DFT results

Within r²SCAN, B6MoRe2 (Cmcm, #63) is found to have a density of 10.70 g/cm³, an energy above competing phases of 29 meV/atom, a cohesive energy of 6.86 eV/atom and a states at Fermi level of 0.28 per eV per atom.

Cl4MgZn(011) (P21/c, #14) was studied in r²SCAN, where its ionization potential equals 8.10 eV.

Cd2HfNbO6 (R-3, #148) was studied in HSE06, where its calculated band gap equals 3.49 eV.

GeSe (C2/m) was studied in HSE06, where its calculated band gap equals 0.55 eV. When GeSe (Pnma) is measured, the band gap is 1.0 eV (single crystal, optical absorption).

CdHg2S4Zn (I-42m, #121) (temperature: 300) was studied in Boltzmann equation in PET-MAD, on a structure that the potential relaxed and DFT didn't, where its share of the lattice thermal conductivity that is tunnelling between modes at 300 K by the Boltzmann equation in a learned potential equals 16.84 %, its share of the heat-carrying phonons' scattering that is by four-phonon collisions at 300 K by the Boltzmann equation in a learned potential equals 37.0 %, its free path beyond which half of the heat is carried at 300 K by the Boltzmann equation in a learned potential equals 5.6 nm, its lattice thermal conductivity along a at 300 K by the Boltzmann equation in a learned potential equals 0.97 W/(m K), its lattice thermal conductivity along b at 300 K by the Boltzmann equation in a learned potential equals 0.97 W/(m K) and its lattice thermal conductivity along c at 300 K by the Boltzmann equation in a learned potential equals 0.61 W/(m K).

Within r²SCAN, Cu3Mn(114) (I4/mmm, #139) is found to have a work function of 4.61 eV.

Ga2K3N3 (Cmcm, #63) was studied in r²SCAN, where its formation energy equals -0.15 eV/atom.

Within r2SCAN+rVV10, As2PbTe4(100) (C2/m, #12) (remark: perhaps lowered by a distortion) is found to have a surface energy of 0.30 J/m2.

Within GW (G0W0 from r2SCAN), antimonic oxide (C2/c, #15) (start: r²SCAN) is found to have a calculated band gap of 2.67 eV. Measurements on Sb2O5 (phase not stated) find a band gap of 3.0 eV (anodic passive film on the metal).

PtZn4(021) (Cm, #8) was studied in r²SCAN, where its surface energy equals 1.19 J/m2.

Within r²SCAN, Tl2CuCdScTe4 (C2/m) is found to have a density of 6.87 g/cm³, an energy above competing phases of 18 meV/atom and a cohesive energy of 3.14 eV/atom.

Ga (R-3m) (no spin) was studied in HSE06, where its calculated band gap equals 0.00 eV. In the lab, Ga (phase not stated) shows a band gap of 0 eV (a metal, no gap).

AgAuZn2 (P4/mmm, #123) was studied in r²SCAN, where its shear modulus equals 24 GPa and its Young's modulus equals 67 GPa.

BaWON2 (Pna21) was studied in r2SCANh, where its static dielectric constant equals 22.8.

Within r2SCANh, AlAsGe2In2Li2 (Imm2, #44) is found to have a magnetic moment of 0.00 μB/atom.

Within r²SCAN, Ca3Gd4NaNbO28Ta4Ti3 (P1, #1) is found to have a density of 6.45 g/cm³, an energy above competing phases of 45 meV/atom and a cohesive energy of 6.89 eV/atom.

GePaRu (Pnma, #62) was studied in r²SCAN, where its formation energy equals -0.66 eV/atom.

BiCu3La3Sb3 (C2, #5) was studied in strained cells' levels (r2SCAN, without spin-orbit coupling), where its holes' deformation potential equals 1.3 eV.

SrCo12B6 (R-3m) was studied in r²SCAN, where its redness a* less yellowness b* equals -3.0.

IrPSi (Pmn21, #31) was studied in r²SCAN, where its volume equals 15.2 Å³/atom.

Within r²SCAN, MgN3TiV (P63mc, #186) is found to have a magnetic moment of 0.00 μB/atom.

Cu2MnO4Sn(100) (P2/m, #10) was studied in r²SCAN (remark: may be polar), where its surface energy equals 0.84 J/m2.

The (11-1) surface of Cu2InAlSe3S (P1) was studied in r²SCAN, where its surface energy equals 0.47 J/m2.

Within r2SCAN-L, Cu12Si3S8 (Fm-3m) (element: Si) is found to have a mean shielding of ²⁹Si of 487 ppm and a spread of ²⁹Si's shielding between its sites of 293 ppm.

AuCu2TaTe4 (P-42m, #111) was studied in r2SCANh, where its magnetic moment equals 0.00 μB/atom.

Within r²SCAN, LiNi2Si (Fm-3m, #225) is found to have a calculated band gap of 0.00 eV.

CuPt-ordered GaAlAs2 (R3m) was studied in r²SCAN, where its bulk modulus equals 74 GPa.

Ga4GeHfTaZn(010) (P2, #3) was studied in r²SCAN (remark: perhaps lowered by a distortion), where its surface energy equals 1.33 J/m2.

Mn3O8Ti (Pm, #6) was studied in HSE06, on the structure from r2SCAN+U, of the electrons alone, at long wavelengths, where its refractive index equals 2.571 and its birefringence equals 0.623.

AlAu5Cu4 (P4/m, #83) was studied in r²SCAN, where its root-mean-square Fermi velocity equals 10.77 10⁵ m/s, its plasma frequency along a equals 7.77 eV, its plasma frequency along b equals 7.77 eV and its plasma frequency along c equals 7.65 eV.

Within Boltzmann equation in PET-MAD, on a structure that the potential relaxed and DFT didn't, CsO3SbSr (P3, #143) (temperature: 300) is found to have a share of the lattice thermal conductivity that is tunnelling between modes at 300 K by the Boltzmann equation in a learned potential of 12.79 %, a share of the heat-carrying phonons' scattering that is by four-phonon collisions at 300 K by the Boltzmann equation in a learned potential of 9.7 %, a free path beyond which half of the heat is carried at 300 K by the Boltzmann equation in a learned potential of 24.1 nm, a lattice thermal conductivity along a at 300 K by the Boltzmann equation in a learned potential of 1.74 W/(m K), a lattice thermal conductivity along b at 300 K by the Boltzmann equation in a learned potential of 1.74 W/(m K) and a lattice thermal conductivity along c at 300 K by the Boltzmann equation in a learned potential of 0.68 W/(m K).

Li2NiPt3(10-10) (P-62m, #189) was studied in r²SCAN, where its work function equals 3.76 eV.